Calculated properties

ScSbO3 in R3m by HSE06 => volume 15 Å³ per atom
cubic Laves phase TiCr$_2$, +1.5% isotropic strain within the (001) plane by HSEsol => volume 13 Å³ per atom [measured: unstrained TiCr2 (P63/mmc): volume 14.05 Å³/atom (diffraction)]
CaBeSbH in P3m1 by LAK => hole mass (harmonic mean over directions) 0.275 m_e
ZnAlBO4 in I-4 by HSE06 => computed smallest direct gap 6.348 eV
Ti$_2$PtRhCu$_2$Al$_2$ in P$\bar{4}$m2 by WC (remark: doubtful: the average over energy may be far from the value at the Fermi level itself, and can even change the other way) => density of states within about 0.2 eV of the Fermi level 0.659 states/eV per atom
HfPd2Ag in I4/mmm by PET-OMat-S (machine-learned potential) (remark: without LO-TO splitting) => top optical phonon 172 cm⁻¹
LaCu$_2$Sn$_3$ in P6/mmm, in the LaCu$_2$Ga$_3$ lattice by optB86b-vdW => density of states within about 0.2 eV of the Fermi level 0.283 states/eV per atom
VNi in Cmmm by PBEsol => density of states within about 0.2 eV of the Fermi level 1.244 states/eV per atom, mean Fermi velocity 2.309 10⁵ m/s